Al2Cd, film, in (100) orientation,, ≈7-Å-thick layer, film plane {110} in the underlying cubic frame, outermost Cd exchanged for Zn by PBEsol => computed bandgap 0.0 eV
mohite (SnCu2S3) by PBE+D3(BJ) => computed bandgap 0.0 eV
stishovite (SiO2) [P42/mnm], (110) surface, 8.8 Å film by PBE => computed bandgap 3.7 eV [experiment: bulk SiO2 (P42/mnm): optical gap = 8.75 eV (single crystal, 290 K, optical absorption threshold)]
TiHfS4(010) surface [Pc], thickness t = 6.2 Å by r2SCAN => computed bandgap 1.5 eV
HfZrTiNi3Sn3 [Cm] by PBE0 => computed bandgap 1.3 eV
WMo [C2/m] by r2SCAN => computed bandgap 0.0 eV
In2GaTe4 [P3m1], sheet, 2 layers by r2SCAN => computed bandgap 0.0 eV
Al5Ni2PtRu2(110) surface [P4/mmm], thickness t = 8.5 Å by PBEsol => computed bandgap 0.0 eV
In2GaN2As [Imm2] by PBEsol => computed bandgap 0.0 eV
Hg4CdSe4Te(010) surface [Imm2], thickness t = 6.7 Å by PBE => computed bandgap 0.6 eV
Al2GaP2As [Imm2] by HSE06@PBE => computed bandgap 2.1 eV
hexagonal GaS, nanosheet, 2-layer stack by HSE06@PBE => computed bandgap 2.8 eV [experiment: GaS (beta-GaS, hexagonal layered, P63/mmc): band gap = 2.44 eV (few layers, 10.3 nm, spectroscopic imaging ellipsometry)]